PbFe2TiO6 (R3) / SevenNet-l3i5 (machine-learned potential) (remark: without LO-TO splitting) / ω_max(Γ) 630 1/cm
AlP (P6_3/mmc, #194) / GFN1-xTB (tight binding) (remark: doubtful: it relaxed to a cell whose proportions differ from the given one's by over 8%; without LO-TO splitting) / ω_max(Γ) 461 1/cm
InSc2N3 (Immm), on the lattice of YSc2N3 / GGA-PBEsol (remark: without LO-TO splitting) / ω_max(Γ) 514 1/cm
NaHF2 (R-3m, #166) / r²SCAN (remark: without LO-TO splitting) / ω_max(Γ) 1444 1/cm [expt.: highest zone-centre phonon = 1500 cm⁻¹ (A2u, HF2 asymmetric stretch, broad band, vibrational and neutron spectroscopy)]
MgMnO2 (P3m1, #156) / PET-OMat-S (machine-learned potential) (remark: not the ground state; without LO-TO splitting) / ω_max(Γ) 496 1/cm
B2NP (C2/m, #12) / rev-vdW-DF2 (remark: without LO-TO splitting) / ω_max(Γ) 1232 1/cm
rutile SnO2 (P42/mnm), -3% uniaxial strain along [001] / GGA-PBE (remark: without LO-TO splitting) / ω_max(Γ) 717 1/cm [expt.: unstrained SnO2 (rutile, P42/mnm): highest zone-centre phonon = 777 cm⁻¹ (single crystal, B2g mode)]
wurtzite AlSb, +3% shear strain between [11-20] and [0001] / GGA-PBE (remark: without LO-TO splitting) / ω_max(Γ) 311 1/cm [expt.: unstrained AlSb (F-43m): highest zone-centre phonon = 319 cm⁻¹ (infrared reststrahlen reflectivity)]